Simulation summary

Pt2SnS6 [P-31m], -2% (0001) biaxial strain | SevenNet-l3i5+D3(BJ) (machine-learned potential) | cell volume per atom: 19 Å³/atom
ZnCdSn2O6 [R3], +3.6% uniaxial strain along [0001] | PBE | cell volume per atom: 13 Å³/atom
FeIr [R-3m], +1.5% biaxial strain in the (0001) plane | PET-OMat-S (machine-learned potential) | cell volume per atom: 13 Å³/atom
NbTaC2 [P-6], at a pressure of 10 GPa | RPBE | cell volume per atom: 12 Å³/atom
Zn2CdS2Se [P3m1], +2.4% (0001) biaxial strain | PBEsol | cell volume per atom: 23 Å³/atom
α-cristobalite silica, +2% (100) biaxial strain | non-SCC DFTB (tight binding) | cell volume per atom: 14 Å³/atom [measured: unstrained SiO2 (P41212): volume 14.27 Å³/atom (diffraction)]
NbTaP2 [Pmm2], +2% uniaxial strain parallel to [010] | MACE-MPA-0 (machine-learned potential) | cell volume per atom: 16 Å³/atom
tetragonal LaOBiS2, +1.5% uniaxial strain parallel to [110] | vdW-DF-cx | cell volume per atom: 23 Å³/atom
carbon (C) [R-3m], +0.5% uniaxial strain parallel to [11-20] | rVV10 | cell volume per atom: 9 Å³/atom [measured: unstrained C (Fd-3m): volume 5.67 Å³/atom (diffraction)]
Al3GaSb2As2 [Pm], -1% uniaxial strain parallel to [010] | PBEsol | cell volume per atom: 26 Å³/atom
AlSrGeH [P3m1] | RPBE | cell volume per atom: 21 Å³/atom
Fe6CoMn [Pmm2], at a pressure of 4 GPa | CHGNet 0.3.0 (machine-learned potential) | cell volume per atom: 10 Å³/atom
wurtzite H4NF, +1% (0001) biaxial strain | LDA | cell volume per atom: 10 Å³/atom [measured: unstrained H4NF (P63mc): volume 10.17 Å³/atom (diffraction)]
InSc2YN4 [I4/mmm] | r²SCAN | cell volume per atom: 13 Å³/atom
RePb2LiO6 [Fm-3m] | MACE-MPA-0 (machine-learned potential) | cell volume per atom: 13 Å³/atom
Nb2ZrCN2 [I4/mmm] | MACE-MPA-0 (machine-learned potential) | cell volume per atom: 12 Å³/atom
W2ReO9 [P-3m1] | LDA | cell volume per atom: 13 Å³/atom
Al2PAs [P3m1], +3% (0001) biaxial strain | GFN1-xTB (tight binding) | cell volume per atom: 22 Å³/atom
ZnMn6GeC2 [P4/mmm], +0.5% uniaxial strain parallel to [001] | LDA | cell volume per atom: 10 Å³/atom
baddeleyite-type hafnium oxide, -1.5% (100) biaxial strain | PET-OMat-S (machine-learned potential) | cell volume per atom: 11 Å³/atom [measured: unstrained HfO2 (P21/c): volume 11.53 Å³/atom (diffraction)]
InAuCu2 [F-43m], at a pressure of 12 GPa | r2SCAN+D3(BJ) | cell volume per atom: 14 Å³/atom
Hf3GeO8 [Pmmm] | PET-MAD-S 1.6 (machine-learned potential) | cell volume per atom: 12 Å³/atom
lanthanum aluminate (LaAlO3) [Imma], -3% (001) biaxial strain | PET-OMat-S (machine-learned potential) | cell volume per atom: 11 Å³/atom [measured: unstrained LaAlO3 (Pm-3m): volume 11.11 Å³/atom (diffraction)]
MgZnO2 [P4/mmm], -3% uniaxial strain along [110] | rigid-ion Morse (force field) | cell volume per atom: 9 Å³/atom